[r2SCAN+D3(BJ)] zinc aluminate spinel [Fd-3m, No. 227], uniaxially strained by -2.25% along [111], zero transverse strain: calculated smallest direct gap = 4.881 eV
[r2SCAN+rVV10] YHBr2 [P63/mmc, No. 194]: calculated smallest direct gap = 4.112 eV
[PBEsol] LiHfIrGe [F-43m, No. 216], [001]–[110] shear strain: +1.5%: calculated smallest direct gap = 1.512 eV
[PBEsol] tungstia [Pbcm, No. 57], uniaxial [100] strain of +0.75%: calculated smallest direct gap = 1.150 eV [experiment: unstrained WO3 (P21/c): smallest direct gap 3.5 eV (direct optical gap, photoelectrochemical)]
[HISS] dimagnesium tricarbide [C2/m, No. 12]: calculated smallest direct gap = 3.485 eV
[HSE06] chalcopyrite-type CuPN2: calculated smallest direct gap = 3.658 eV
[TASK] zincblende beryllium monosulfide [F-43m, No. 216]: calculated smallest direct gap = 7.072 eV
[PBEsol] LiNb3O8 [C2/c]: calculated smallest direct gap = 3.017 eV [experiment: LiNb3O8 (P21/c): band gap 3.89 eV (powder, optical absorption edge)]
[PBEsol] K2SnCl2I4 [C2/m, No. 12]: calculated smallest direct gap = 0.561 eV
[r2SCAN] AlSiCN [P3m1, No. 156], -2.4% equibiaxial strain in (0001): calculated smallest direct gap = 4.897 eV
[HISS] KBa2O6At [R-3]: calculated smallest direct gap = 4.679 eV, hole mass (harmonic mean over directions) = 1.978 m_e, elastic constant C11 = 98.65 GPa, elastic constant C12 = 51.10 GPa, elastic constant C13 = 36.38 GPa, elastic constant C33 = 104.5 GPa
[M06-SX] MgIn4As4Se [R3m, No. 160]: calculated smallest direct gap = 0.611 eV
[HISS] Na2YBiTe3Se [Pm, No. 6], +2% equibiaxial strain in (010): calculated smallest direct gap = 2.466 eV
[LDA] MgPbSeS [I41md, No. 109], fixed MgCdSeS cell: calculated smallest direct gap = 0.464 eV
[HLE17] In2Al3P2As3 [R3m, No. 160]: calculated smallest direct gap = 1.176 eV
[r2SCAN] antiperovskite Ca3SnO [Pm-3m], +2.25% biaxial strain in the (110) plane, other dimensions held (remark: doubtful: the gap is so narrow that the bands may be crossed or inverted): calculated smallest direct gap = 0.145 eV
[HISS] β-dimagnesium diphosphate: calculated smallest direct gap = 9.030 eV
[PBEsol] Cd2YAsO6 [R3]: calculated smallest direct gap = 1.889 eV
[SG4] fluorite-type strontium dichloride [Fm-3m, No. 225], uniaxial [110] strain of -2.4%: calculated smallest direct gap = 5.492 eV [experiment: unstrained SrCl2 (Fm-3m): band gap 7.5 eV]
[HSE06] HgCdS2 [P3m1]: calculated smallest direct gap = 1.234 eV
[HSE06] Ba2Lu2AgAuSe2Te4 [Amm2, No. 38]: calculated smallest direct gap = 1.829 eV
[LDA] half-Heusler HfRhAs [F-43m, No. 216]: calculated smallest direct gap = 0.217 eV
[WC] B3P2Sb [P3m1], -0.75% biaxial strain in the (0001) plane: calculated smallest direct gap = 1.726 eV
[B3LYP] Li2MgSnSe3S [P1, No. 1]: calculated smallest direct gap = 3.101 eV
[r2SCAN+D3(BJ)] CdHg3O4 [Pm, No. 6], -2% equibiaxial strain in (010): calculated smallest direct gap = 1.440 eV
[PBEsol] Fr2KInH2F4 [I4/mmm, No. 139], fixed Fr2KBiH2F4 cell: calculated smallest direct gap = 4.575 eV
[RS-DDH] zincblende cadmium(II) telluride, uniaxially strained by +3% along [001], zero transverse strain: calculated smallest direct gap = 1.131 eV [experiment: unstrained CdTe (zincblende, F-43m): band gap 1.56 eV (300 K)]
[TASK] ScTaN2O [Fmm2, No. 42]: calculated smallest direct gap = 2.410 eV
[GW (G0W0 from PBEsol)] Rb3BAs2 [C2/c], at 4.5 GPa: calculated smallest direct gap = 2.947 eV
[rev-vdW-DF2] Na2H2ClF3 [Pm, No. 6], +3% equibiaxial strain in (001): calculated smallest direct gap = 4.634 eV
[HSE06] chalcopyrite silver aluminium diselenide [I-42d, No. 122]: calculated smallest direct gap = 2.330 eV [experiment: band gap 2.55 eV (chalcopyrite)]
[B3PW91] enargite-type copper(I) tetrathiophosphate, +1.6% biaxial strain in (001), no Poisson relaxation: calculated smallest direct gap = 2.564 eV